First-principles data

| formula | symmetry | system | theory | remark | result | experiment |
|---|---|---|---|---|---|---|
| RuSbAs | Pmn21 | -1% biaxial strain in the (010) plane | hybrid DFT (HSE06) | - | calculated band gap 0.74 eV | - |
| GeSi3 | P2/m | +2.4% biaxial strain in the (001) plane, other dimensions held | DFT (r2SCAN) | - | energy relative to the unstrained cell 16.19 meV/atom; mean in-plane stress, positive in tension 5.044 GPa | - |
| rutile CoF₂ | - | - | SevenNet-l3i5 (machine-learned potential) | - | volume 12.1 Å³/atom | volume = 11.69 Å³/atom (diffraction) |
| In₂AlSb₃ | C222₁ | - | DFT (PBEsol) | - | calculated band gap 0.24 eV | - |
| Ta2O5 | Pmmn | -1.5% biaxial strain in the (100) plane, other dimensions held | CHGNet 0.3.0+D3(BJ) (machine-learned potential) | - | energy relative to the unstrained cell 9.675 meV/atom; mean in-plane stress, positive in tension -6.892 GPa | - |
| TiCo | P4/nmm | - | DFT (PBEsol) | - | volume 13.1 Å³/atom | - |
| HgZnTe₂ | P4̄m2 | - | Stillinger-Weber (force field) | - | volume 30.9 Å³/atom | - |
| GeSe₂ | P3̄m1 | - | DFT-LDA | - | bulk modulus 42 GPa | - |
| LiGaO₂ | P4/mmm | ε_[001] = +1.6%, uniaxial | PBE+D3 | doubtful | lowest optical phonon at the zone centre (negative if imaginary) 163.4 cm⁻¹ | - |
| CdZnTe2 | P-4m2 | +2.4% biaxial strain in the (110) plane | DFT (r2SCAN) | - | mean electron effective mass 0.10 m_e | - |
| Al3InSb2As2 | Pmm2 | - | SevenNet-l3i5 (machine-learned potential) | - | elastic Debye temperature 237.5 K | - |
| As₂Br₂ClI₃ | - | atomically thin sheet | MS2 | doubtful: it includes the strain energy of another functional's geometry | formation energy -0.41 eV/atom | - |
| Ga₃AlB₂P₆ | Cm | - | DFT (PBE) | - | volume 17.5 Å³/atom | - |
| TiSiC₂ | P3m1 | - | optB86b-vdW | - | formation energy -0.18 eV/atom | - |
| TaVO4 | Cmmm | +1.6% biaxial strain in the (001) plane, other dimensions held | DFT (PBE) | - | mean distance to the nearest neighbour 2.019 Å; shortest distance from Ta to its first shell of neighbours 2.015 Å; longest distance from Ta to its first shell of neighbours 2.020 Å | - |
| Fe₄N | Pm3̄m | - | DFT (PBE) | doubtful | bulk modulus 224 GPa | bulk modulus = 155 GPa (high-pressure X-ray diffraction at room temperature) |